Simulation summary

BaTaO3 in Pm-3m (-1% biaxial strain in the (001) plane) was studied in WC, where its DOS near E$_F$ (about ±0.2 eV) equals 0.225 states/eV per atom.
Within GFN1-xTB (tight binding), a freestanding sheet of Mo2 Nb1 S3 Se3 (+1% biaxial strain in its plane) is found to have a computed band gap of 0.0 eV.
Within revPBE, intermetallic Nb$_3$Mo$_3$Al$_2$ in R32, #155 (-1% biaxial strain in the (0001) plane) is found to have a volume of 16 Å3/atom.
Ge2 Ni1 Si2 Ti1 in F222, #22 was studied in SevenNet-0 (machine-learned potential), where its volume equals 15 Å3/atom.
Within PBE+D3(BJ), cadmium gallium tin oxide (CdGa$_2$SnO$_6$) in P-3m1, #164 (+2% biaxial strain in the (0001) plane) is found to have a volume of 12 Å3/atom.
Ge1 Si7 in P-43m, #215 was studied in GFN1-xTB (tight binding), where its polycrystalline shear modulus in the Voigt-Reuss-Hill approximation equals 44.53 GPa, its Hill-averaged Young's modulus equals 113.1 GPa, its single-crystal elastic constant C11 equals 125.7 GPa, its single-crystal elastic constant C12 equals 60.10 GPa and its single-crystal elastic constant C44 equals 54.65 GPa.
intermetallic InSn$_3$ in Fm-3m, #225 (+1.6% uniaxial strain along [111]) was studied in PW91, where its DOS near E$_F$ (about ±0.2 eV) equals 0.580 states/eV per atom.
Within GGA-PBE, SnZn6SeTe6 in Cm is found to have a D$_{calc}$ of 5.603 g/cm^3, a mean NN distance of 2.672 Å, a lattice parameter a of 7.553 Å, a unit cell dimension b of 4.233 Å, a c-axis length of 25.16 Å and a conventional unit cell angle β of 92.76 deg.
Within vdW-DF-cx, tantalum carbide (TaC) in P3m1, #156 is found to have a computed band gap of 0.0 eV.
Within GGA-PBEsol, intermetallic AuZn in Fd-3m, #227 is found to have a DOS near E$_F$ (about ±0.2 eV) of 0.244 states/eV per atom and a ⟨v$_F$⟩ of 14.25 10⁵ m/s.
orthorhombic LaFeO3 in Pnma was studied in GGA-PBE (remark: not the ground state), where its total magnetic moment per atom equals 0.7 μB/atom. Experiment gives LaFeO3 (Pnma) a saturation moment per atom of 0.0088 μB (orthorhombic perovskite, single crystal, in a saturating field, weak ferromagnetic moment of canted antiferromagnet, bulk).
Within PBE+D3(BJ), B3 Ga1 N2 P2 in Cm, #8 (-1% biaxial strain in the (001) plane) is found to have a lattice parameter a of 11.92 Å, a unit cell dimension b of 2.857 Å, a c-axis length of 10.17 Å, a D$_{calc}$ of 3.691 g/cm^3, a mean NN distance of 1.670 Å and a distance from boron to the closest atom in its first coordination shell of 1.412 Å.
Within WC, lanthanum iridium germanide (LaIrGe$_3$) in I4mm, #107 is found to have a DOS near E$_F$ (about ±0.2 eV) of 0.313 states/eV per atom.
Ga1 In3 S1 Se3 in P3m1, #156 (+1.6% biaxial strain in the (0001) plane) was studied in LDA, where its lowest optical-branch frequency at the BZ center (negative for an imaginary mode) equals 20.74 cm⁻¹.
Within PBE+D3(BJ), platinum sulfide (PtS$_2$) in P-3m1, #164 is found to have a bulk elastic modulus of 61 GPa.
chromium cobalt arsenide (CrCoAs) in P4/nmm, #129 (+4.5% biaxial strain in the (001) plane, other dimensions held) was studied in PET-OMat-S (machine-learned potential), where its strain energy equals 24.84 meV per atom and its avg. in-plane stress (+ = tension) equals 7.139 GPa.
Within GGA-PBE, intermetallic MoCu$_5$ in R-3c, #167 (+3% biaxial strain in the (0001) plane) is found to have a DOS near E$_F$ (about ±0.4 eV) of 0.796 states/eV per atom.
Within SevenNet-l3i5 (machine-learned potential), lanthanum aluminum gallium sulfide (LaAlGa$_2$S$_6$) in P4/mmm, #123 is found to have a formation enthalpy of -0.5 eV per atom.
Within vdW-DF-C09, H2 Li1 N1 in Pccn, #56 is found to have a computed band gap of 3.0 eV.
alpha′-CoFe (at 12 GPa) was studied in MACE-MPA-0 (machine-learned potential) (remark: without LO-TO splitting), where its maximum zone-center phonon frequency (no LO-TO splitting) equals 239 cm⁻¹.
Within PBE+D3(BJ), portlandite CaH$_2$O$_2$ is found to have a static k value of 10.
D019 V3Sn in P63/mmc (at 2 GPa) was studied in GGA-PBEsol, where its volume equals 15 Å3/atom. In the lab, V3Sn (P63/mmc) at ambient pressure shows a volume of 15.99 Å³/atom (diffraction).
Within GGA-PBE, intermetallic RuCoAl$_2$ in P4/mmm, #123 (at 9 GPa) is found to have a volume of 12 Å3/atom.
intermetallic Ru$_4$Ir in Cm, #8 was studied in GGA-PBEsol, where its lattice parameter a equals 9.729 Å, its unit cell dimension b equals 2.700 Å, its c-axis length equals 10.28 Å, its D$_{calc}$ equals 14.71 g/cm^3, its mean NN distance equals 2.626 Å and its conventional unit cell angle β equals 94.15 deg.